Computed values

Formula & Symmetry & Method & Result & experiment \\
\hline
iron oxide Fe$_{2}$O$_{3}$ & Imma & r2SCAN+U & volume 11.0 Å³ per atom & Fe2O3 (R-3c): volume 10.04 Å³/atom (diffraction) \\
YBeSiN$_{3}$ & Cc & HSE06 & calculated bandgap energy 2.83 eV & - \\